tetragonal ZrPdAg (space group P4/nmm, tetragonal), vanadium dopant on a zirconium site, sublattice concentration 1/8
functional: LDA
D(E) averaged from about 0.4 eV below to about 0.4 eV above E_F: 0.605 states/eV per atom

hexagonal Y10In3Sn3 (space group P-62m, hexagonal), zinc dopant on a tin site, sublattice concentration 1/6
functional: PBEsol
D(E) averaged from about 0.4 eV below to about 0.4 eV above E_F: 0.981 states/eV per atom

hexagonal Co4PdNi (space group P-6m2, hexagonal), neutral vacancy on the cobalt sublattice (next to 9 Co and 3 Pd), 54-atom cell, μ_i = μ_i(pure element)
functional: PET-OMat-S (machine-learned potential)
ΔE_f: 1.5 eV

Cu2GeS3 (space group Imm2), Bi substituting for Cu, 1 in 10
functional: r²SCAN
D(E) averaged from about 0.4 eV below to about 0.4 eV above E_F: 0.113 states/eV per atom

KMgBi (space group P4/nmm)
functional: PBEsol
calculated maximum gap around the Fermi energy: 0.461 eV
calculated energy separation between the highest filled and lowest empty states: 0.461 eV
measured: band gap 0.02 eV (single crystal, 5.2 K, scanning tunnelling spectroscopy)

La2CoAg (space group P21/m)
functional: r²SCAN
volume per atom: 25 Å^3/atom

trigonal MgYAl (space group P31m, trigonal), tin dopant on an aluminum site (next to 3 Mg and 6 Y), sublattice concentration 1/9
functional: HSE06
remark: doubtful: it includes the strain energy of another functional's geometry
ΔE_sub: -0.9 eV

hexagonal Ba4Rh2AuZn(11-20) surface (space group P-6m2, hexagonal), d_slab = 4.5 Å
functional: PET-OMat-S (machine-learned potential)
surface energy γ: 0.4 J m⁻²

trigonal KCrOsO6(11-20) surface (space group P312, trigonal), d_slab = 5.1 Å
functional: r²SCAN
remark: not the ground state
surface energy γ: 0.0 J m⁻²

triclinic Ac2MnO2Se2 (space group P-1, triclinic), neutral vacancy on the selenium sublattice, 28 atoms/cell
functional: HSE06
greatest distance moved by any host atom: 0.141 angstrom

rock-salt InN (space group Fm-3m), Te substituting for In, 1 in 16
functional: HSE06
calculated energy separation between the highest filled and lowest empty states: 0.000 eV

Hf3Te2 (space group I4/mmm), Zn substituting for Hf (10-fold site), 1 in 15
functional: BEEF-vdW
ΔE_sub: 0.9 eV

trigonal LaPtSbO6 (space group P312, trigonal), neutral antimony self-interstitial, 54 atoms/cell
functional: PBEsol
total spin moment per cell: 1 μB
largest atomic spin magnetic moment: 0.222 μB

monoclinic Sc2AlNbO7(010) surface (space group Cm, monoclinic), d_slab = 13.3 Å
functional: LDA
valence band maximum below the vacuum level: 6.4 eV

orthorhombic WCr (space group Imma, orthorhombic)
functional: PBEsol+DMFT
largest screened d-shell local moment in the paramagnetic phase: 0.141 μB
max. instantaneous d moment: 1.876 μB
quasiparticle mass renormalisation: 1.166

Ba2CaSnSe4 (space group P2/m), Bi substituting for Sn, 1 in 4
functional: PBEsol
remark: doubtful
total spin moment per cell: 0.114 μB
largest atomic spin magnetic moment: 0.020 μB